First-principles data

compound, space group, case, method, remark, result, experiment
zinc-blende CdTe(1 1 0) surface, F-43m, 13.6 Å slab, HSE06@PBE, -, ionization potential 5.6 eV, ionisation energy 5.78 eV ((110) face)
L11 CoPt(11-20) surface, R-3m, 4.1 Å slab, PET-OMat-S (machine-learned potential), -, surface energy 2.1 J/m², -
Cd4Te3S, P-43m, -, RPBE+D3, -, mean electron mass 0.07 electron masses, -
FeCoPt2(1 1 0) surface, Pmmm, 4.3 Å slab, BLYP, doubtful: it includes the strain energy of another functional's geometry, surface energy 1.3 J/m², -
open-framework Si (Si24), Cmcm, -, GGA-PBEsol, -, theoretical widest gap near the Fermi level 0.412 eV; theoretical gap between filled and empty levels 0.412 eV, "band gap 1.29 eV (powder, optical absorption edge)"
graphite (C), P63/mmc, "sheet, 2 layers", rVV10, -, cleavage energy 0.5 J/m², -
AlCo, P-6m2, -, GGA-PBEsol, -, density of states within about 0.4 eV of the Fermi level 0.741 states/eV per atom; spin polarisation near the Fermi level -16.21 %; largest spin moment on one atom 0.575 μB, -
Ti2RuCu(1 1 0) surface, P4/mmm, 8.6 Å slab, r²SCAN, -, work function 4.3 eV, -